PbFCl-type BaIF: calculated and measured properties

Bulk modulus
- calculated, DFT-r2SCAN: 29 GPa
- calculated, PET-OMAD-S (machine-learned potential): 29.31 GPa
- calculated, DFT-PBEsol: 33.64 GPa
- calculated, DFT-HSE06: 19 GPa
- calculated, r2SCAN+rVV10: 35 GPa
- lab: 47 GPa
- lab: 36 GPa (powder, high-pressure X-ray diffraction)

Lattice constant a
- calculated, DFT-r2SCAN: 4.671 Å
- calculated, DFT-PBE: 4.637 Å
- calculated, DFT-PBEsol: 4.613 Å
- lab: 4.66 Å (E0_1 type)
- lab: 4.654 Å (diffraction)

C11
- calculated, DFT-PBEsol: 60.59 GPa
- calculated, PET-OMAD-S (machine-learned potential): 48.99 GPa
- calculated, r2SCAN+rVV10: 63.9 GPa
- lab: 55.8 GPa (sound velocities)